Computed values

Formula, Symmetry, Case, Theory, Remark, Result, measured
amorphous HfO2 with 6.7 OH per nm², -, "MoO2Cl2 adsorbed on a full inhibitor layer of 3-hexyne (bound by hexyne + H* → C6H11*; 2.5 per nm²), 1.19 nm² cell", r2SCAN+rVV10, not checked against measurements; one patch of a glass that a learned potential made, "adsorption energy of the intact molecule, negative when bound -0.44 eV", -
ALD surface step Rh(CH3CH(CH2)CH3)* → Rh* + CH3CH(CH2)CH3* on the Al/Rh-terminated RhAl(110) slab, -, -, r2SCAN+rVV10//rev-vdW-DF2, this method puts whole depositions too far uphill, ΔEr (each adsorbed species calculated separately) 0.51 eV, -
amorphous In-Ga oxide (In:Ga = 2:1), -, "O atom (bonded to 2 In and 1 Ga at 1.81 to 2.20 Å), defect-free, quenched sample 2", HSE06 on r2SCAN geometries, such values missed their lab check; a learned potential made the glass, C_Q(¹⁷O) -4.02 MHz, -
vacant oxygen site near the boundary between the Al2O3 overlayer and gallium-terminated GaAs(001), -, "5.8 Å into the amorphous Al2O3 from interface 1, the upper cation-terminated (001) face of GaAs against Al2O3, total charge +1, reaction: H in the O vacancy → the vacancy + H on a nearby anion", r2SCAN + harmonic transition-state theory, one path at one site in one model; an end point may not be fully relaxed; only H's modes are counted; no tunnelling; not checked against measurements, forward H/D kinetic isotope effect at 125 °C 1.6; forward H/D kinetic isotope effect at 400 °C 1.5; hydrogen-to-deuterium isotope effect on the backward reaction rate at 125 °C 4.6; hydrogen-to-deuterium isotope effect on the backward reaction rate at 400 °C 2.7, -
reaction Ru(C6H6)(chd)(g) + 5/2 (CH3)3CNH2(g) → Ru(s) + 39/4 C2H4(g) + 5/2 HCN(g), -, "chd: 1,3-cyclohexadiene", r2SCAN+rVV10//rev-vdW-DF2, "this method missed its lab check, putting depositions too far uphill", "reaction energy from total electronic energies 11.72 eV; ΔG_rxn (200 °C, each gas at 1 bar) 3.74 eV; ΔG_rxn (300 °C, each gas at 1 bar) 2.27 eV; ΔG_rxn (400 °C, each gas at 1 bar) 0.81 eV", -
gaseous SbH2F, -, name: fluorodihydridoantimony, r2SCAN-D4//ωB97X-D3(BJ), not checked against measurements, "vertical IE 10.19 eV; ionization energy (adiabatic, cation rearranged) 9.36 eV; EA_adiab 0.49 eV; anion vertical detachment energy 1.93 eV", -
"HfO2:La (Pca2₁, 6.25% cation-site substitution, 1.56% of O sites vacant for charge balance)", -, "(111) film, -2% biaxial strain, one Hf30La2O63 SQS", HSE06 on r2SCAN+rVV10 geometries, not checked against measurements, theoretical band gap Eg (counting any defect levels) 5.1 eV, -
La_Hf–V_O complex at the head-to-tail 90° (011) domain wall in orthorhombic Pca21 HfO2, -, "a twin that exchanges b and c, by the operation (a,c,b), charge +1, defect at (0, 0, 0) and (0.25, -0.25, -0.25) of the non-polar parent's cell, 3-fold O site, one defect per 74 Å² of wall, wall moving with oxygen staying in its cation tetrahedron", HSE06 on r2SCAN+rVV10 geometries, "not checked against measurements; the periodic cell distorts the wall's potential step; the wall slides freely from some places; only estimated from the clean wall's barrier; uncorrected for its images' field, which can attract the wall", overall migration barrier of the domain wall past the defect in the easier direction 0.695 eV; overall migration barrier of the domain wall past the defect in the harder direction 0.696 eV, -
diamond cubic Si, Fd-3m, "S on Si's site next to interstitial Cl, net spin 0 μB at charge +1 and 1 μB at charge 0", DD-r2SCAN, "it has rearranged away from the named sites; one vibration describes it poorly; from an extrapolated curve; such barriers missed their lab check, and real ones can be far lower", "classical thermal barrier for electron capture from the 1D configuration-coordinate model, starting charge state +1 0.00 eV; Marcus barrier for electron capture in charge state +1 0.00 eV", -
Ti3AlC(001)/m-HfO2(001)/Ti3AlC(001) stack, -, "Ti atom (bonded to 1 C at 2.20 Å, 2 O at 2.21 to 2.51 Å and 2 Al at 2.64 to 2.93 Å; 0.3 Å outside the electrode's outer plane) in a stack", PBEsol ΔSCF on r2SCAN geometries, atoms' shifts narrowly missed their lab check; one small model of the interface; the stack's own moments are left out, "titanium 2p3/2 photoelectron binding energy Eb below the Fermi level, calibrated to one experimental reference line 455.12 eV; EB(Ti 2p) − mean EB(Ti 2p, electrode interior) 0.53 eV; titanium 2p binding energy shift excluding final-state screening, measured from the average line inside the electrode 0.80 eV; final-state term of ΔEB(Ti 2p) relative to the mean EB in the electrode interior -0.27 eV", -
GaRhLi2, "F-43m, cubic", -, r2SCAN meta-GGA, -, lattice constant a 5.943 Å, a = 6.032 Å (diffraction)
4H-carborundum, "P63mc, hexagonal", "interstitial H atom (H(i)), 4H polytype, charge 0, spin 1/2, about C3v symmetry, nucleus: Si with 4 C at 1.88 to 1.90 Å, 3.65 Å from the atom with the most spin, mean of 3 alike", HSE06 hybrid DFT, this charge is never the stable one; the isotropic part lacks core polarization, ²⁹Si a_iso -8.78 MHz; ²⁹Si dipolar hyperfine coupling T (A∥ = a_iso + 2T) -0.67 MHz, -